Calculated properties

We ran MACE-MPA-0+D3(BJ) (machine-learned potential) on As<sub>4</sub>Se<sub>5</sub> in P2<sub>1</sub>/m (at 1.5 GPa) (remark: without LO-TO splitting) and found that its highest Γ-point phonon frequency is 235 cm-1. When Sn<sub>2</sub>ZrS<sub>2</sub>Se<sub>4</sub> in P3m1 (+1.2% uniaxial strain along [0001]) is calculated with r2SCAN+D3(BJ) (remark: without LO-TO splitting), the highest Γ-point phonon frequency is 325 cm-1. Experimentally, unstrained Si3N4 (beta, P63/m) has a highest zone-centre phonon of 1045 cm⁻¹ (ceramic, 300 K, micro-Raman). We ran r²SCAN on beta-Si<sub>3</sub>N<sub>4</sub> in P6<sub>3</sub>/m (+1.5% biaxial strain in the (0001) plane) (remark: without LO-TO splitting) and found that its highest Γ-point phonon frequency is 1041 cm-1. Measurements on unstrained Mg2Si (Fm-3m) find a highest zone-centre phonon of 267 cm⁻¹ (at 300 K). When β-Mg<sub>2</sub>Si (-2.4% uniaxial strain along [001]) is calculated with GGA-PBEsol (remark: without LO-TO splitting), the highest Γ-point phonon frequency is 290 cm-1. We ran HSEsol on Ag<sub>3</sub>Pt in Pm-3m (+3% uniaxial strain along [111], other dimensions held) (remark: doubtful: differences from other cells or methods may come from unequal k-meshes, smearings or other settings; without LO-TO splitting) and found that its highest Γ-point phonon frequency is 176 cm-1. Experiment gives C2HgN2S2 (C2/m) at ambient pressure a highest zone-centre phonon of 2112 cm⁻¹ (Raman spectroscopy). When C<sub>2</sub>HgN<sub>2</sub>S<sub>2</sub> in C2/m (at 1 GPa) is calculated with rVV10 (remark: without LO-TO splitting), the highest Γ-point phonon frequency is 2063 cm-1. We ran PET-OMat-S (machine-learned potential) on triclinic CaGe<sub>2</sub>O<sub>5</sub> (+2% biaxial strain in the (100) plane) (remark: without LO-TO splitting) and found that its highest Γ-point phonon frequency is 774 cm-1. Experiment gives CuSbS2 (chalcostibite, Pnma) a highest zone-centre phonon of 335 cm⁻¹ (film, Raman). When chalcostibite CuSbS<sub>2</sub> (-1.5% uniaxial strain along [100]) is calculated with r²SCAN (remark: without LO-TO splitting), the highest Γ-point phonon frequency is 343 cm-1. When AlGa<sub>4</sub>AsSb<sub>4</sub> in R3m is calculated with GGA-PBEsol (remark: without LO-TO splitting), the highest Γ-point phonon frequency is 324 cm-1. In experiments on CuCaO2 (infinite-layer, P4/mmm), the highest zone-centre phonon is 573 cm⁻¹ (film, 300 K, infrared reflectivity). When infinite-layer CuCaO<sub>2</sub> is calculated with BLYP (remark: without LO-TO splitting), the highest Γ-point phonon frequency is 541 cm-1. We ran r²SCAN on ZnSn<sub>2</sub>PbTe<sub>4</sub> in C2/m (remark: without LO-TO splitting) and found that its highest Γ-point phonon frequency is 122 cm-1. We ran GGA-PBEsol on ZrOSe in P4/nmm (remark: without LO-TO splitting) and found that its highest Γ-point phonon frequency is 527 cm-1.